Computed values

## RbLiMoO4 (Cc)
HSE06 results
calculated band gap E_g: 6.14 eV

## CaCu5-type Ni5Th, (11-21) surface
r²SCAN results
surface energy: 2.08 J/m^2

## Hf4TiC5 (I4/m)
r²SCAN results
net magnetic moment μ: 0.00 Bohr magnetons per atom

## SbSOF9 (Pnma)
HSE06 results
calculated band gap E_g: 7.22 eV

## Bi2OSe2 (P4/nmm)
r2SCAN+rVV10 results
volume per atom: 23.9 Å3/atom

## InSiS3 (P1), (1-10) surface
r²SCAN results
surface energy: 0.44 J/m^2

## BeCd4Te5 (Imm2)
r2SCAN+rVV10 results
shear modulus μ: 17 GPa
Young's modulus E: 44 GPa

## perovskite VKF3 (Pm-3m)
r2SCAN+U results
maximum local moment m_max: 2.26 μB
spontaneous magnetization: 0.00 T
energy change from FM to the most stable non-FM ordering: -37 meV per magnetic atom

## TmN (Fm-3m)
r²SCAN results
remark: 4f levels left out
calculated band gap E_g: 0.51 eV

## Sr3P14 (P21/c)
r²SCAN results
mass density: 2.85 g/cm³
energy above the lowest-energy combination of other phases: 3 meV atom⁻¹
cohesion energy: 3.67 eV atom⁻¹

## NbZrC2 (R-3m)
linear response in r2SCAN results
electron-phonon mass enhancement parameter λ at the r2SCAN level: 0.64

## Fe3Lu2O7 (P63/mmc)
r²SCAN results
net magnetic moment μ: 0.00 Bohr magnetons per atom

## Pb2Na13 (P-1)
r²SCAN results
mass density: 2.41 g/cm³
energy above the lowest-energy combination of other phases: 36 meV atom⁻¹
cohesion energy: 1.41 eV atom⁻¹
total DOS at the Fermi energy: 0.33 per eV per atom

## Co4FeMn3 (P4/mmm)
r²SCAN results
ΔE_f: -0.16 eV atom⁻¹

## Sn3Co2Fe (Pmma)
r2SCAN+DMFT at 600 K with a fixed double counting results
magnetic-ion PDOS normalized to the total DOS at the poorer DMFT gap edge (0 when the gap is absent or determined by a wide band): 0.00 %
average long-lived magnetic moment of the Fe atoms from DMFT: 1.45 μB

## V4SrO8 (C2/m)
HSE06 results
volume per atom: 13.6 Å3/atom

## Ti5AlSb2 (I4/mcm), (001) surface
r²SCAN results
WF: 3.66 eV

## Al5Mn (P-62m)
r²SCAN results
ΔE_f: -0.09 eV atom⁻¹

## Ni2InGe (P21/m)
r2SCAN+rVV10 results
bulk modulus B_0: 130 GPa

## BiRu2O6 (P-31m), element: Ru
r²SCAN results
IS_max − IS_min among ⁹⁹Ru Mössbauer sites: 0.00 mm/s
electric quadrupole coupling at the ⁹⁹Ru nucleus: 0.20 mm/s

## B20-type MnGe
r²SCAN results
maximum local moment m_max: 3.21 μB
spontaneous magnetization: 0.00 T
magnitude of the spin polarization at the Fermi level: 0.00 %
energy change from FM to the most stable non-FM ordering: -20 meV per magnetic atom
lab value: ordered moment 1.81 μB (B20, for Mn, neutron powder diffraction), saturation moment per atom 1 μB (cubic B20 (FeSi type), ceramic, high-field magnetisation)

## Ca4MnO5 (C2/m)
r2SCAN+U results
maximum local moment m_max: 4.35 μB
spontaneous magnetization: 0.00 T
energy change from FM to the most stable non-FM ordering: -2 meV per magnetic atom

## Co2SrGeN (Cmcm), (110) surface
r²SCAN results
WF: 2.35 eV

## Ag2PtMg3 (P-3m1)
r²SCAN results
shear modulus μ: 34 GPa
Young's modulus E: 91 GPa